With DFT-PBEsol, we obtain for zinc incorporated on the copper sublattice in RbCuO in I4/mmm, #139 (substitution level 1/12) a calculated largest gap near E_F of 0.744 eV and a calculated HOMO-LUMO energy gap ΔE_HL of 0.000 eV.
Calculations on selenium incorporated on the oxygen sublattice in alpha-cristobalite germanium dioxide (substitution level 1/16) with DFT-HSE06 yield a calculated largest gap near E_F of 3.637 eV and a calculated HOMO-LUMO energy gap ΔE_HL of 3.637 eV. In experiments on undoped GeO2 (rutile, P42/mnm), the band gap is 4.68 eV (10 K, optical absorption).
Calculations on P substituting for Te (site 2 of 4) in WMoS2Te2 in Pm (1 in 8) with DFT-HSE06 yield a calculated largest gap near E_F of 0.369 eV and a calculated HOMO-LUMO energy gap ΔE_HL of 0.000 eV.
Calculations on GaAl6Sb7 in R3m, #160 with HISS yield a calculated largest gap near E_F of 1.657 eV and a calculated HOMO-LUMO energy gap ΔE_HL of 1.657 eV.
Calculations on hafnium oxide in Pbcn, #60 with MS0 yield a calculated largest gap near E_F of 5.123 eV and a calculated HOMO-LUMO energy gap ΔE_HL of 5.123 eV. In experiments on HfO2 (phase not stated), the band gap is 6.0 eV (gate dielectric).
Calculations on the neutral hydrogen interstitial in lanthanum phosphate in P2_1/c, #14 (24-atom simulation cell) with DFT-HSE06 yield a calculated largest gap near E_F of 4.476 eV, a calculated HOMO-LUMO energy gap ΔE_HL of 2.228 eV, a total magnetic moment per cell of 1 μ_B and a highest spin moment of any atom of 0.136 μ_B. In the lab, undoped LaPO4 (P21/c) shows a band gap of 8.7 eV.
Calculations on phosphorus incorporated on the selenium sublattice in lanthanum(III) selenide in R-3c, #167 (doped with 16.7% phosphorus) with DFT-r2SCAN yield a calculated largest gap near E_F of 1.434 eV and a calculated HOMO-LUMO energy gap ΔE_HL of 0.680 eV. Experimentally, undoped La2Se3 (I-43d) has a band gap of 2.3 eV.
Calculations on a neutral vacant oxygen site in Rb5AuO2Po in P4/mmm, #123 (36-atom simulation cell) with DFT-HSE06 (remark: doubtful) yield a calculated largest gap near E_F of 1.223 eV and a calculated HOMO-LUMO energy gap ΔE_HL of 1.223 eV.
Calculations on an atomically thin sheet of HfNAt with HISS yield a calculated largest gap near E_F of 2.466 eV and a calculated HOMO-LUMO energy gap ΔE_HL of 2.466 eV.
With RS-DDH, we obtain for a neutral vacant silicon site in Na2MnSiSe4 in P-4, #81 (32-atom simulation cell) a calculated largest gap near E_F of 1.713 eV, a calculated HOMO-LUMO energy gap ΔE_HL of 1.047 eV, a total magnetic moment per cell of 0.000 μ_B and a highest spin moment of any atom of 4.058 μ_B.
With DFT-r2SCAN, we obtain for yttrium incorporated on the barium sublattice in Ba2NbIrO6 in Fm-3m, #225 (substitution level 1/6) a calculated largest gap near E_F of 1.303 eV and a calculated HOMO-LUMO energy gap ΔE_HL of 0.000 eV.
Calculations on CsBC4N4 in C2/c, #15 with DD-r²SCANH yield a calculated largest gap near E_F of 11.25 eV and a calculated HOMO-LUMO energy gap ΔE_HL of 11.25 eV.
Calculations on Ga substituting for In in wurtzite InAs in P63mc (1 in 18) with DFT-HSE06 yield a calculated largest gap near E_F of 0.430 eV and a calculated HOMO-LUMO energy gap ΔE_HL of 0.430 eV. Experiment gives InAs (wurtzite, P63mc) a band gap of 0.48 eV (nanostructure, 10 K, polarized photocurrent spectroscopy).
With N12-SX, we obtain for P substituting for Sb (site 2 of 4) in Al8As3Sb5 in Pm (1 in 20) a calculated largest gap near E_F of 1.462 eV and a calculated HOMO-LUMO energy gap ΔE_HL of 1.462 eV.
With AM05, we obtain for the neutral copper interstitial in ordered Cd0.25Hg0.25Zn0.5Te in Amm2, #38 (32-atom simulation cell) a calculated largest gap near E_F of 0.477 eV and a calculated HOMO-LUMO energy gap ΔE_HL of 0.000 eV.
With DFT-HSE06, we obtain for a neutral vacant selenium site in a sheet of ScSeCl (36-atom simulation cell) a calculated largest gap near E_F of 2.146 eV, a calculated HOMO-LUMO energy gap ΔE_HL of 0.306 eV and a highest spin moment of any atom of 0.000 μ_B.
Calculations on cobalt incorporated on the lead sublattice in scrutinyite (lead dioxide) (substitution level 1/8) with r²SCANh (remark: doubtful: the k-mesh, or the interpolation on it, may be too coarse) yield a calculated largest gap near E_F of 0.414 eV and a calculated HOMO-LUMO energy gap ΔE_HL of 0.414 eV. As measured, undoped PbO2 (β, P42/mnm) has an optical gap of 1.7 eV.
With DFT-HSE06, we obtain for a neutral Ga vacancy in GaAl3PAs3 in P3m1 (32-atom cell) (remark: doubtful: a hybrid seldom loses a moment, so this one has probably kept a false state from its start) a calculated largest gap near E_F of 1.397 eV, a calculated HOMO-LUMO energy gap ΔE_HL of 0.000 eV, a total magnetic moment per cell of 0.000 μ_B and a highest spin moment of any atom of 0.000 μ_B.
With DFT-HSE06, we obtain for B substituting for Al (site 6 of 6) in Al6PAsSb4 in P1 (1 in 24) a calculated largest gap near E_F of 1.379 eV and a calculated HOMO-LUMO energy gap ΔE_HL of 1.379 eV.
With GW (G0W0 from PBE), we obtain for Sb substituting for P (next to 1 B) in Al2BP2As in P3m1 (1 in 18) a calculated largest gap near E_F of 1.609 eV and a calculated HOMO-LUMO energy gap ΔE_HL of 1.609 eV.
With DFT-HSE06, we obtain for rhodium incorporated on the tin sublattice in rutile tin dioxide in P4_2/mnm, #136 (substitution level 1/16) a calculated largest gap near E_F of 2.013 eV, a calculated HOMO-LUMO energy gap ΔE_HL of 2.013 eV, a total magnetic moment per cell of 1 μ_B and a highest spin moment of any atom of 0.641 μ_B. Experiment gives undoped SnO2 (tetragonal, P42/mnm) a band gap of 3.6 eV.
Calculations on phosphorus incorporated on the sulfur sublattice (next to 3 Ba and 3 Pb) in BaPb2S3 in P-3m1, #164 (doped with 8.33% phosphorus) with r²SCANh yield a calculated largest gap near E_F of 1.635 eV and a calculated HOMO-LUMO energy gap ΔE_HL of 0.000 eV.
With TPSSh, we obtain for hafnium incorporated on the strontium sublattice in strontium orthostannate in Cmce, #64 (substitution level 1/8) a calculated largest gap near E_F of 2.797 eV and a calculated HOMO-LUMO energy gap ΔE_HL of 2.797 eV. Experimentally, undoped Sr2SnO4 (Cmce) has an optical gap of 4.6 eV (roughly, at an unstated temperature, by optical absorption).
Calculations on a neutral vacant rubidium site (17-fold site) in Rb2ZnAsH in P2_1/m, #11 (30-atom simulation cell) with DFT-HSE06 (remark: doubtful: a hybrid seldom loses a moment, so this one has probably kept a false state from its start) yield a calculated largest gap near E_F of 1.999 eV, a calculated HOMO-LUMO energy gap ΔE_HL of 0.000 eV, a total magnetic moment per cell of 0.010 μ_B and a highest spin moment of any atom of 0.102 μ_B.
Calculations on ruthenium incorporated on the silicon sublattice in K2NiF4-type dicalcium silicate (substitution level 1/5) with DFT-r2SCAN yield a calculated largest gap near E_F of 1.901 eV and a calculated HOMO-LUMO energy gap ΔE_HL of 0.489 eV.
With r²SCAN+D4, we obtain for phosphorus incorporated on the arsenic sublattice (site 3 of 3) in ordered In0.5Al0.5As0.75Sb0.25 in Pmm2, #25 (substitution level 1/12) a calculated largest gap near E_F of 0.869 eV and a calculated HOMO-LUMO energy gap ΔE_HL of 0.869 eV.
With HSEsol, we obtain for chlorine incorporated on the carbon sublattice (site 3 of 8) in 24R-silicon carbide in R3m, #160 (doped with 3.12% chlorine) (remark: doubtful) a calculated largest gap near E_F of 1.372 eV, a total magnetic moment per cell of 0.000 μ_B and a highest spin moment of any atom of 0.000 μ_B. When undoped SiC (24-layer polytype, R3m) is measured, the band gap is 2.73 eV (optical).
Calculations on lead incorporated on the sodium sublattice in NaVO2F2 in P2_1, #4 (substitution level 1/4) with DD-RSH-CAM (remark: doubtful: the result may have an error that comes from the set-up or the analysis) yield a calculated largest gap near E_F of 0.621 eV.
With DFT (LDA), we obtain for a neutral vacant oxygen site in thallium periodate in I4_1/a, #88 (24-atom simulation cell) a calculated largest gap near E_F of 1.641 eV and a calculated HOMO-LUMO energy gap ΔE_HL of 1.641 eV.
Calculations on ordered Mg0.5Zn0.5O in Pmc2_1, #26 with DFT (LDA) yield a calculated largest gap near E_F of 2.068 eV and a calculated HOMO-LUMO energy gap ΔE_HL of 2.068 eV. Experiment gives Mg0.5Zn0.5O (alloy) a band gap of 4.5 eV (film, metastable solid solution).
With SOGGA, we obtain for chlorine incorporated on the sulfur sublattice (site 1 of 4) in CsCrP2S7 in C2, #5 (substitution level 1/28) a calculated largest gap near E_F of 0.682 eV and a calculated HOMO-LUMO energy gap ΔE_HL of 0.682 eV.
Calculations on neutral tellurium on the bromine site in Sr2TeBr2 in R-3m, #166 (35-atom simulation cell) with ωB97X (remark: doubtful) yield a calculated largest gap near E_F of 5.415 eV.